First-principles data

Task: estimate the r2SCAN result for Co₂EuP₂ (I4/mmm, no. 139).
Answer: bulk modulus K 87 GPa

Task: estimate the r2SCAN result for BiRbF₆ (Fm3̄m, no. 225).
Answer: heat of formation -2.37 eV per atom

Task: estimate the PBE result for TaS₂ (P6₃/mmc, no. 194) (treated as non-magnetic).
Answer: volume 22.6 Å³/atom
Experiment gives TaS2 (P63/mmc) a volume of 19.18 Å³/atom (diffraction).

Q: What does r2SCAN give for Cr₂ZnO₄ (Fd3̄m, no. 227)?
A: The volume is 10.3 Å³/atom.
Measurements on it find a volume of 10.32 Å³/atom (298 K, diffraction).

Task: estimate the PBE result for LaNiP (P63/mmc).
Answer: computed band gap 0.00 eV

Task: estimate the r²SCAN+rVV10 result for K3LaI3Br3 (R3).
Answer: computed minimum direct band gap 3.95 eV

Q: What does PBEsol give for CrRaSe₃ (Pnma, no. 62)?
A: The ρ is 7.01 g/cm³ and the density of states at the Fermi energy is 0.67 per eV per atom.

Q: What does r2SCAN give for InCsH₂ (Cmcm, no. 63)?
A: The net magnetization is 0.00 Bohr magnetons per atom.

Task: estimate the r2SCAN result for LuCu2O4 (I41/a).
Answer: bulk modulus K 183 GPa

Q: What does r2SCAN give for InCu₄Mn (F4̄3m, no. 216)?
A: The heat of formation is -0.06 eV per atom.

Q: What does PBE give for Ga₂ReGe (P4₂/mnm, no. 136)?
A: The ρ is 8.79 g/cm³, the ΔE vs. competing phases is -6 meV per atom and the cohesive energy E_c is 4.28 eV per atom.

Task: estimate the PBE result for CsBF₄ (P4/nmm, no. 129).
Answer: heat of formation -3.02 eV per atom
As measured, CsBF4 (Pnma) has a formation enthalpy of -1887.8 kJ/mol, or -3.261 eV/atom (298 K).

Q: What does PBE0 give for CdHgCs₂F₆ (Fm3̄m, no. 225)?
A: The computed band gap is 4.45 eV.

Task: estimate the r²SCAN+rVV10 result for Ag₃LiO₂ (Ibam, no. 72).
Answer: ρ 7.32 g/cm³, ΔE vs. competing phases -16 meV per atom and cohesive energy E_c 3.48 eV per atom
In experiments on it, the density is 7.04 g/cm³.

Task: estimate the r²SCAN+rVV10 result for OsTe2 (Pa-3).
Answer: net magnetization 0.00 Bohr magnetons per atom

Q: What does r2SCAN give for Be₄B (P4/nmm, no. 129)?
A: The net magnetization is 0.00 Bohr magnetons per atom.

Task: estimate the r²SCAN+rVV10 result for La₂NCl₃ (P4₂/mcm, no. 132).
Answer: heat of formation -2.52 eV per atom

Q: What does r²SCAN+rVV10 give for LiMnScSe3 (P6322)?
A: The maximum on-site magnetic moment is 4.35 μ_B, the net magnetization is 0.00 T and the FM stabilisation energy against the most favourable competing order is -76 meV per magnetic atom.

Task: estimate the r²SCAN+rVV10 result for Si9O16(OH)4 (I-4).
Answer: volume 13.6 Å³/atom

Q: What does r2SCAN give for BeK₄Sb₂ (R3̄m, no. 166)?
A: The volume is 40.6 Å³/atom.

Task: estimate the r²SCAN+U result for CrCuCl₄F (C2/c, no. 15).
Answer: volume 22.8 Å³/atom

Task: estimate the r²SCAN+rVV10 result for MnNiO₃ (Cmcm, no. 63) (remark: the magnetic order is undecided).
Answer: net magnetization 0.00 Bohr magnetons per atom
In the lab, MnNiO3 (R-3) shows a saturation moment per atom of 0.152 μB (0 K).

Task: estimate the rev-vdW-DF2 result for TaAuS₄ (I4/mcm, no. 140).
Answer: heat of formation -0.40 eV per atom

Task: estimate the r2SCAN result for CuBiF₆ (P1, no. 1).
Answer: maximum on-site magnetic moment 1.20 μ_B, net magnetization 0.00 T and FM stabilisation energy against the most favourable competing order -8 meV per magnetic atom